MoS2 in P63/mmc, no. 194
functional: a calculation of effective masses (r2SCAN on HSE06+D3's structure, without spin-orbit coupling)
average effective mass of holes: 0.66 m0
electron effective mass for density of states calculations: 1.82 m0
smallest principal value of the conduction-band effective mass tensor: 0.49 m0
m*e along the heaviest axis: 0.60 m0
vertical energy gap from the conduction band edge to the next band up: 0.99 eV
density of states effective mass of holes mdh: 0.68 m0
experiment: hole mass = 0.8 m_e (2H, in the basal plane, 20 K, ARPES); MoS2 (P63/mmc): electron mass = 0.85 m_e (approximate, electron-doped surface layer, density of order 1e13 cm-2, ARPES)

Ga3Al2SbAs4 in Cm, no. 8
functional: r2SCAN+rVV10, averaged at 300 K
average effective mass of holes: 0.29 m0

CdSn9Sb2O24 in P2
functional: r2SCAN, averaged at 300 K
average effective mass of holes: 4.39 m0

Ga2CrS4 in C2/m, no. 12
functional: r2SCAN+rVV10, averaged at 300 K
average effective mass of holes: 3.31 m0

Tl3AsS3 in R3m, no. 160
functional: r2SCAN+rVV10, averaged at 300 K
average effective mass of holes: 0.71 m0

BiCuBr in R-3m
functional: r2SCAN+rVV10, averaged at 300 K
average effective mass of holes: 0.42 m0

Na3BN2 in I4/mmm
functional: a calculation of effective masses (r2SCAN on HSE06's structure, without spin-orbit coupling)
average effective mass of holes: 2.84 m0
electron effective mass for density of states calculations: 0.45 m0
smallest principal value of the conduction-band effective mass tensor: 0.38 m0
m*e along the heaviest axis: 0.66 m0
vertical energy gap from the conduction band edge to the next band up: 3.23 eV
density of states effective mass of holes mdh: 11.02 m0

Ge2SeBr2 in Pmn21, no. 31
functional: r2SCAN+rVV10, averaged at 300 K
average effective mass of holes: 0.43 m0